- CaLaAu2Ge2 (space group P-3m1): r²SCAN mean atomic volume 23 A^3/atom
- ScV6Ge4Sb2 (space group P6/mmm): r²SCAN mean atomic volume 16 A^3/atom
- CsBaTa2S6 (space group P-6): r²SCAN mean atomic volume 26 A^3/atom
- Li2ZrBr4Cl2 (space group C2/c): r²SCAN mean atomic volume 27 A^3/atom
- KCoO3 (space group P63/mmc): r²SCAN mean atomic volume 13 A^3/atom
- ZrNbAl (space group I4/mmm): r²SCAN mean atomic volume 19 A^3/atom
- KAuBi (space group P63/mmc): r²SCAN mean atomic volume 34 A^3/atom
- Li2NbSe2Br (space group P-6m2): HSE06+D3 mean atomic volume 17 A^3/atom
- Ba3SrB8O16 (space group P2): r²SCAN mean atomic volume 14 A^3/atom
- Zr2Co17 (space group R-3m): GGA-PBE mean atomic volume 12 A^3/atom
- Cr2H3(NH2)3 (space group Cmm2): r2SCAN+rVV10 mean atomic volume 9 A^3/atom
- B4 magnesium sulfide: HSE mean atomic volume 23 A^3/atom [experimental value: MgS (Fm-3m): volume = 17.61 Å³/atom (diffraction)]
- ThRh6SnAs3 (space group P-6m2): r²SCAN mean atomic volume 17 A^3/atom
- RbSc(SO4)2 (space group C2/m): r²SCAN mean atomic volume 16 A^3/atom
- CaMn3V4O12 (space group Im-3): r²SCAN mean atomic volume 10 A^3/atom
- Ni4Si7B2 (space group P-42m): GGA-PBE mean atomic volume 13 A^3/atom